Formula, Space group, System, Method, Remark, Result, experiment
HfS4Zr, "P-6m2, hexagonal", -, DFT (PBE), doubtful: it includes the strain energy of another functional's geometry, formation energy -1.40 eV/atom, -
GaO3Y, "P63cm, hexagonal", in the unit cell of ScGaO3, HSE03, -, theoretical band gap 5.22 eV, -
Mg2Pb3S4Se, "Imm2, orthorhombic", sheared by +2.25% between the [001] and [100] axes, r2SCAN+D3(BJ), -, theoretical smallest direct gap 1.433 eV, -
GeSe, "F-43m, cubic", -, DFT (LDA), -, density of states within about 0.4 eV of the Fermi level 0.267 states/eV per atom, -
Pb4SSeTe2, "Fmmm, orthorhombic", -, DFT (PBE), -, hole mass (harmonic mean over directions) 0.125 m_e; energy relative to the Pmm2 order -1.427 meV/atom, -
Ba2O6SnTi, "P4/mmm, tetragonal", -1% isotropic strain within the (001) plane, AM05, -, volume 13.2 Å³/atom, -
MgS5Zn4, "R3m, rhombohedral", external pressure of 16 GPa, DFT (LDA), -, hole mass (harmonic mean over directions) 0.449 m_e, -
MgO8SnTa2, "Amm2, orthorhombic", -1% isotropic strain within the (010) plane, DFT (PBE), -, volume 13.9 Å³/atom, -
BiCuMn2Se4, "Cm, monoclinic", -, DFT (LDA), -, theoretical smallest direct gap 0.622 eV, -
Cr2F2O3Rb2, "Cm, monoclinic", -, PBE+U, -, lattice constant a 11.90 Å; lattice constant b 8.486 Å; lattice constant c 7.029 Å; β of the conventional cell 95.20 °, -
CoPd3Pt4Si8, "Pm, monoclinic", -, DFT (r2SCAN), -, density of states within about 0.4 eV of the Fermi level 0.241 states/eV per atom, -
Mg3B2O6, Pnnm, -4.5% biaxial strain in the (010) plane, PET-OMat-S (machine-learned potential), -, "energy relative to the unstrained cell 41.19 meV/atom; mean in-plane stress, positive in tension -16.07 GPa", -
InS, "P63mc, hexagonal", -, DFT (PBE), doubtful, density of states within about 0.2 eV of the Fermi level 0.385 states/eV per atom, -
IrZr2, "I4/mcm, tetragonal", "ε_biax = +1% in the (001) plane, all other strains zero", DFT (LDA), -, "density of states within about 0.2 eV of the Fermi level 1.121 states/eV per atom; energy relative to the unstrained cell 4.572 meV/atom; mean in-plane stress, positive in tension 3.732 GPa", -
CoFeNiPt, "P4mm, tetragonal", -, EAM (force field), -, bulk modulus 214 GPa, -
LuTaS2Se2, -, sheet, DFT (PBEsol), -, density of states within about 0.2 eV of the Fermi level 0.141 states/eV per atom, -
AlO4Ta, "Cmc21, orthorhombic", -, DFT (r2SCAN), doubtful, hole mass (harmonic mean over directions) 1.319 m_e, -
BaS2, "Cmcm, orthorhombic", -, DFT (r2SCAN), -, theoretical band gap 1.47 eV, "BaS2 (C2/c): band gap = 2.72 eV (nanostructure, diffuse reflectance)"
CHf, "P63/mmc, hexagonal", -, WC, doubtful: it includes the strain energy of another functional's geometry, energy relative to the rocksalt structure 309.4 meV/atom, -
O4SiSn, "P321, trigonal", -, rigid-ion Morse (force field), -, volume 20.2 Å³/atom, -
Al2As2BaSr, "Pm, monoclinic", -, DFT (PBEsol), -, volume 27.0 Å³/atom, -
half-Heusler ZrCoSb, F-43m, -, hybrid DFT (HSE06), -, theoretical smallest direct gap 2.575 eV, -
BiCu3, "Fm-3m, cubic", -, DFT (r2SCAN), -, density of states within about 0.2 eV of the Fermi level 0.313 states/eV per atom; mean Fermi velocity 7.698 10⁵ m/s, -
CoMnNi, "P3m1, trigonal", -, MACE-MPA-0 (machine-learned potential), -, volume 11.4 Å³/atom, -
Cs2Se3, "Cmc21, orthorhombic", -, DFT (LDA), doubtful: it includes the strain energy of another functional's geometry, formation energy -0.86 eV/atom, -
Cu4LaNi, "Cmmm, orthorhombic", "ε_biax = -3% in the (001) plane, all other strains zero", DFT (PBEsol), -, "density of states within about 0.2 eV of the Fermi level 0.519 states/eV per atom; energy relative to the unstrained cell 25.91 meV/atom; mean in-plane stress, positive in tension -9.741 GPa", -
PtS2Se2Ti, "P2/m, monoclinic", -, hybrid DFT (HSE06), "doubtful: the step to a band edge, which was taken from another method's bands, may not hold here", theoretical smallest direct gap 0.837 eV, -
BaHfN2, R3m, +2.4% biaxial strain in the (0001) plane, DFT (LDA), -, volume 19.4 Å³/atom, -
AlLa2O6Sc, "R-3, rhombohedral", +0.8% isotropic strain within the (0001) plane, DFT (PBE), -, strain normal to the (0001) plane -0.502 %, -
CdSe2Zn, "Pmc21, orthorhombic", -, PBE+D3, -, volume 25.3 Å³/atom, -
Mn2P2S3Se3, "R3, rhombohedral", +1% isotropic strain within the (0001) plane, vdW-DF-cx, -, magnetic moment 0.00 μB/atom, -
hcp Co, P63/mmc, "+2% uniaxial strain along [0001], other dimensions held", DFT (LDA), -, density of states within about 0.2 eV of the Fermi level 0.924 states/eV per atom; mean Fermi velocity 3.564 10⁵ m/s; spin polarisation near the Fermi level -55.61 %; largest spin moment on one atom 1.545 μB, "unstrained Co (P63/mmc): ordered moment = 1.72 μB (for Co, 0 K, neutron diffraction)"